Computed values

We ran r2SCAN on YN (#65) and found that its enthalpy of formation is -1.75 eV atom⁻¹. In experiments on YN (fcc, Fm-3m), the formation enthalpy is -71.5 kcal/mol, or -1.55 eV/atom (298 K).
We ran r2SCAN on Sr₄RuO₆ (#167) and found that its enthalpy of formation is -2.58 eV atom⁻¹.
We ran r2SCAN on BaSr₂IF₅ (#129) and found that its enthalpy of formation is -3.86 eV atom⁻¹.
We ran r2SCAN on Sr3ZrF10 (Cmcm) and found that its enthalpy of formation is -4.20 eV atom⁻¹.
When TiNbCN (P4/mmm) is calculated with r2SCAN, the enthalpy of formation is -1.23 eV atom⁻¹.
When Y₂HfN₃ (#70) is calculated with r2SCAN, the enthalpy of formation is -1.98 eV atom⁻¹.
We ran PBEsol on Ta₇Nb₂Au₄C₆ (#10) and found that its enthalpy of formation is -0.51 eV atom⁻¹.
We ran HSE06 on BeCo₂O₄ (#62) and found that its enthalpy of formation is -1.76 eV atom⁻¹.
When Sr2SnSe3 (C2/m) is calculated with r2SCAN+rVV10, the enthalpy of formation is -1.70 eV atom⁻¹.
When Na₂ZnSnO₄ (#7) is calculated with r2SCAN, the enthalpy of formation is -1.73 eV atom⁻¹.
When K₁₆CoMo₇O₃₂ (#6) is calculated with r2SCAN+U, the enthalpy of formation is -2.06 eV atom⁻¹.
When Ti₃VO₆ (#146) is calculated with SCAN, the enthalpy of formation is -3.13 eV atom⁻¹.
When ThNH (#166) is calculated with r2SCANh, the enthalpy of formation is -1.48 eV atom⁻¹.
We ran r2SCAN on Ag₃AsS₃ (#198) and found that its enthalpy of formation is -0.14 eV atom⁻¹. As measured, Ag3AsS3 (R3c) has a formation enthalpy of -121.4 kJ/mol (powder, 298 K, EMF with solid electrolyte).
When Ag₄Hg₂Ge₂Se₃S₅ (#1) (treated as non-magnetic) is calculated with r2SCAN, the enthalpy of formation is -0.28 eV atom⁻¹.
When Sc₂O₃ (#62) (treated as non-magnetic) is calculated with r2SCAN, the enthalpy of formation is -3.75 eV atom⁻¹. In the lab, Sc2O3 (cubic, Ia-3) shows a formation enthalpy of -1909 kJ/mol.
We ran r2SCAN on La3Pd3O11 (Pn-3) and found that its enthalpy of formation is -1.97 eV atom⁻¹.
When Zn3V2O8 (P4332) is calculated with r2SCAN+U, the enthalpy of formation is -2.07 eV atom⁻¹.
When Pt₈AlGe₇ (#6) is calculated with OFR2, the enthalpy of formation is -0.55 eV atom⁻¹.
When CsKNaTlF₆ (#2) is calculated with HSEsol, the enthalpy of formation is -2.51 eV atom⁻¹.
When LiGdHg30Se8S24 (Cm) is calculated with r2SCAN+rVV10, the enthalpy of formation is -0.30 eV atom⁻¹.
We ran r2SCAN on La₂Cu₉Ti₈Ru₄O₃₆ (#71) and found that its enthalpy of formation is -2.15 eV atom⁻¹.
When Ca₇Ag₂₄PdF₄₈ (#8) is calculated with r2SCAN, the enthalpy of formation is -1.97 eV atom⁻¹.
When Ir₅Zn₃ (#187) (treated as non-magnetic) is calculated with r2SCAN, the enthalpy of formation is -0.06 eV atom⁻¹.
When ScZr₂Al (#139) is calculated with r2SCAN, the enthalpy of formation is -0.26 eV atom⁻¹.
When Y11AgNb3ReO28 (P1) is calculated with HSE06, the enthalpy of formation is -3.18 eV atom⁻¹.
We ran r2SCANh on Cd₇AlP₁₆ (#1) and found that its enthalpy of formation is -0.19 eV atom⁻¹.
When SrSO₄ (#141) is calculated with HSE06, the enthalpy of formation is -2.29 eV atom⁻¹. In experiments on SrSO4 (Pnma), the formation enthalpy is -1453.1 kJ/mol (298 K).
When NH4InSeS (P212121) is calculated with r2SCAN+rVV10, the enthalpy of formation is -0.51 eV atom⁻¹.
We ran r2SCAN+rVV10 on Ba2Sr3Sb3 (P63/mcm) and found that its enthalpy of formation is -1.22 eV atom⁻¹.
When Zn₂(N₃)N (#33) is calculated with r2SCAN, the enthalpy of formation is 0.19 eV atom⁻¹.
When CrGe2 (I4/mcm) is calculated with r2SCAN, the enthalpy of formation is 0.11 eV atom⁻¹.